DFT results

ordered Ga0.5Al0.5N (space group No. 59), -2% biaxial strain in the (100) plane by GW (G0W0@HSE06) => theoretical smallest direct gap 4.255 eV
Co2HfGa (space group No. 123), -1.5% biaxial strain in the (001) plane by HSE06 => volume 13.1 Å³ per atom
GaS (space group No. 58) by r²SCAN => theoretical smallest direct gap 2.438 eV [lab value: GaS (P63/mmc): smallest direct gap = 2.8 eV (298 K, approximate one-photon absorption edge)]
MnCo (space group No. 221) by optB88-vdW+SOC => net magnetic moment 2.01 μB per atom
LuNbO4 (space group No. 12) by HSE06+BSE (remark: doubtful) => binding energy of the lowest direct exciton 0.797 eV, energy of the lowest bright exciton 4.503 eV, refractive index at 589 nm with excitons 2.119
ScMnCo4 (space group F-43m) by GAM => formation energy -0.15 eV per atom
CuAlSSe (space group No. 9) by PBEsol => volume 19.6 Å³ per atom
LaCo2Ga2B (space group No. 123) by PBEsol+DMFT => largest lasting moment of a d shell in the paramagnet 0.383 μB, largest instantaneous moment of a d shell 1.446 μB, mass enhancement of the quasiparticles 1.549
Rb2RuClBr5 (space group No. 107), on the lattice of Cs2RuClBr5 by HSE06 => net magnetic moment 0.22 μB per atom
ZrSe3 (space group No. 11), -2% uniaxial strain along [010] by r2SCAN+D3(BJ) => lowest optical phonon at the zone centre (negative if imaginary) 49.79 cm⁻¹
B3AlP3As (space group No. 38) by GFN1-xTB (tight binding) => lowest optical phonon at the zone centre (negative if imaginary) -61.79 cm⁻¹
SrSi4O9 (space group No. 5) by vdW-DF2 => volume 11.7 Å³ per atom
GaCl3 (space group P-1), at 1.5 GPa by r2SCAN+D3(BJ) (remark: doubtful) => volume 24.3 Å³ per atom [lab value: GaCl3 (C2/m) at ambient pressure: volume = 29.31 Å³/atom (diffraction)]
CaAuLi (space group No. 44), at 1.5 GPa by r²SCAN (remark: without LO-TO splitting) => highest zone-center phonon frequency 381 cm⁻¹
HgPb2I4 (space group No. 12) by r²SCAN => hole mass (harmonic mean over directions) 0.860 m_e
SrRhSn (space group No. 129), +2% uniaxial strain along [110] by PBEsol => volume 25.2 Å³ per atom